DFT results

The (010) facet of Hf₂NiP (hafnium nickel phosphide) (space group P2₁/m, monoclinic) (t_film = 7.1 Å) was studied in MS0 (remark: doubtful: it includes the strain energy of another functional's geometry), where its surface energy σ equals 2.26 J m⁻².

Within r2SCAN+SOC, Sb replacing Si (next to 2 Si and 6 Zr) in zirconium disilicide (space group C2/c, monoclinic) (1/20 substitution) is found to have a mean density of states in a window of roughly ±0.4 eV centred on E_F of 0.294 states/eV per atom.

P replacing S (next to 3 Ca and 3 Sb) in Ca₃Sb₂S₄Te₂ (space group R-3m, rhombohedral) (1/16 substitution) was studied in LDA (remark: doubtful: the moment doesn't fit the electron count, so bands are partly filled on this k-mesh), where its total spin moment per cell equals 0.841 Bohr magnetons and its largest local magnetic moment (spin contribution) equals 0.221 Bohr magnetons.

silver selenite (space group P2₁/c, monoclinic) was studied in HSE06, where its length of lattice vector a equals 4.956 Å, its lattice parameter b equals 10.43 Å and its length of lattice vector c equals 7.208 Å. Experimentally, Ag2SeO3 (P21/c) has a = 4.854, b = 10.332, c = 6.956 Å (diffraction, on the paper's own axes).

Within r2SCAN, As replacing Se in ordered MgSe₀.₂₅Te₀.₇₅ (space group R3m, rhombohedral) (1/4 substitution) is found to have a substitution energy E_sub of 2.77 eV.

Ta replacing Ti (next to 8 Ir and 4 Ti) in Ti₅MnIr₆ intermetallic (space group P2/m, monoclinic) (1/10 substitution) was studied in r2SCAN+rVV10 (remark: not the ground state; doubtful: it includes the strain energy of another functional's geometry), where its substitution energy E_sub equals 0.83 eV.

Within AM05, Ru replacing Fe in Mg₂Fe₃P (magnesium iron phosphide) (space group R-3m, rhombohedral) (1/12 substitution) (remark: not the ground state) is found to have a mean density of states in a window of roughly ±0.4 eV centred on E_F of 0.826 states/eV per atom, a spin polarisation near the Fermi level of -40.14 %, a total spin moment per cell of 19.34 Bohr magnetons and a largest local magnetic moment (spin contribution) of 1.836 Bohr magnetons.

Within r2SCAN, Bi replacing Si in Nb₃Si₂ (niobium silicide) (space group P4/mbm, tetragonal) (1/12 substitution) is found to have a length of lattice vector a of 6.790 Å, a length of lattice vector c of 3.547 Å, a mean distance between the dopant and its 9 nearest neighbours of 2.802 Å and a relative change in mean atomic volume of 2.945 %.

Within PBEsol, the (010) facet of AgCuSnTe₃ (silver copper tin telluride) (space group P2₁/m, monoclinic) (t_film = 4.3 Å) is found to have an EA of 4.46 eV.

Within HSE06, La2Pd2Si3Ge (space group Amm2) is found to have a mean density of states in a window of roughly ±0.4 eV centred on E_F of 0.317 states/eV per atom and a ΔE_mix vs. Cmcm LaPdGe₂ and Cmcm LaPdSi₂ of -10.62 meV per atom.

The (101) facet of CsCo₂P₂ (cesium cobalt phosphide) (space group I4/mmm, tetragonal) (t_film = 14.1 Å) was studied in optPBE-vdW, where its E_vac − E_F equals 4.06 eV.

Within HSE06, the (001) facet of LaZr₂Sn intermetallic (space group Cmcm, orthorhombic) (t_film = 6.6 Å) (remark: doubtful: it includes the strain energy of another functional's geometry) is found to have a surface energy σ of 1.44 J m⁻².

Within PET-OMAD-S (machine-learned potential), the (100) facet of SrPtAuSn₂ intermetallic (space group P4/nmm, tetragonal) (t_film = 4.7 Å) is found to have a surface energy σ of 0.69 J m⁻².

Within r2SCAN, the (101) surface of PtAu (space group P4/nmm) (10.6 Å film) is found to have a calculated band gap E_g of 0.00 eV. When bulk Au0.5Pt0.5 (alloy) is measured, the band gap is 0 eV (metallic, no gap).

Within BEEF-vdW, the (110) facet of Ba₂SrMg intermetallic (space group P4mm, tetragonal) (t_film = 9.0 Å) is found to have a mean density of states in a window of roughly ±0.2 eV centred on E_F of 1.469 states/eV per atom.

Within EAM (force field), Fe₅Ag₃PtNi intermetallic (space group Pmm2, orthorhombic) is found to have a VRH shear modulus G of 41.99 GPa, a polycrystalline Young's modulus (Hill) of 114.0 GPa, a highest zone-center phonon frequency of the computed cell of 231.5 1/cm, a Poisson's ratio from the Hill-averaged bulk and shear moduli of 0.357, a polycrystalline longitudinal sound velocity of 4.270 km s⁻¹ and a speed of sound (shear waves, polycrystal) of 2.014 km s⁻¹.